Calculated properties

NiThF₆ (space group R-3, No. 148); r2SCAN+U; atomic volume 11.0 A^3/atom
PbNbSe2 (space group P-6m2); r2SCAN; atomic volume 24.6 A^3/atom
CdSiP₂ (space group Pca2₁, No. 29); r2SCAN+rVV10; atomic volume 21.1 A^3/atom
ZnMoO4 (space group P2/c); r2SCAN; atomic volume 10.9 A^3/atom; vs experimental value: ZnMoO4 (P-1): volume = 14.27 Å³/atom (diffraction)
Re₈RuAl₂Si₃ (space group P4mm, No. 99); r2SCAN; atomic volume 13.6 A^3/atom
ScZr₂O₅Br (space group Pmmn, No. 59), spin polarization neglected; r2SCAN+D4; atomic volume 13.4 A^3/atom
Al (space group P-3m1, No. 164); r2SCAN; atomic volume 16.1 A^3/atom; vs experimental value: Al (Fm-3m): volume = 16.60 Å³/atom (diffraction)
MgZrO₃ (space group R3c, No. 161); r2SCAN+rVV10; atomic volume 11.4 A^3/atom
BaAlSn (space group P-6m2, No. 187); r2SCAN; atomic volume 32.6 A^3/atom
HfAlB₄ (space group P6/mmm, No. 191); r2SCAN; atomic volume 9.2 A^3/atom
RbReO₂Cl₄ (space group P1, No. 1); r2SCAN; atomic volume 25.0 A^3/atom
Ti2Mo2SnC3 (space group P3m1); r2SCAN; atomic volume 12.3 A^3/atom
Pd₂Al₃Ge₄ (space group I4/mmm, No. 139); PBEsol; atomic volume 16.3 A^3/atom
CaPtP (space group P63/mmc); r2SCAN; atomic volume 19.9 A^3/atom
AsNTeO₇ (space group C2, No. 5); r2SCAN+D4; atomic volume 13.1 A^3/atom
Ir₂BeB₂ (space group I4/mmm, No. 139); r2SCAN; atomic volume 9.9 A^3/atom
InSnSeCl (space group Pmn2₁, No. 31); rev-vdW-DF2; atomic volume 28.0 A^3/atom
monoclinic TaNi₃; r2SCAN; atomic volume 12.0 A^3/atom; vs experimental value: TaNi3 (Pmmn): volume = 12.22 Å³/atom (diffraction)
Lu5Ir2 (space group C2/c); r2SCAN+rVV10; atomic volume 23.8 A^3/atom; vs experimental value: volume = 23.72 Å³/atom (diffraction)
La2GeI2 (space group P-3m1); r2SCAN+D4; atomic volume 38.3 A^3/atom; vs experimental value: volume = 37.29 Å³/atom (diffraction)
BiGaO₃ (space group Pc, No. 7); r2SCAN; atomic volume 13.1 A^3/atom
K₂Si₂O₅ (space group Cc, No. 9); r2SCAN+rVV10; atomic volume 15.7 A^3/atom
RbGa(SeO₄)₂ (space group P321, No. 150); r2SCAN; atomic volume 15.7 A^3/atom
Ti₂NbB₄Cl₂ (space group P-3m1, No. 164); r2SCAN+rVV10; atomic volume 12.0 A^3/atom
LaPt2Au3 (space group P6/mmm); r2SCAN; atomic volume 20.0 A^3/atom
ordered LiNiGe₀.₅Si₀.₅ (space group P4mm, No. 99); r2SCAN; atomic volume 14.8 A^3/atom
Li₂Ti₃ZnBi₃ (space group P6₃/mcm, No. 193); r2SCAN+rVV10; atomic volume 19.6 A^3/atom
ScC2O3 (space group P-1); r2SCAN+rVV10; atomic volume 12.1 A^3/atom
PtO(SO₄) (space group P-1, No. 2); r2SCAN+D4; atomic volume 12.2 A^3/atom
Bi₂GeTe₃ (space group P4/mmm, No. 123); r2SCAN+D4; atomic volume 32.3 A^3/atom
CsKTeSe₂ (space group Cmc2₁, No. 36); r2SCAN; atomic volume 36.6 A^3/atom
SrNi₄Ga (space group P-6m2, No. 187); PBEsol; atomic volume 14.5 A^3/atom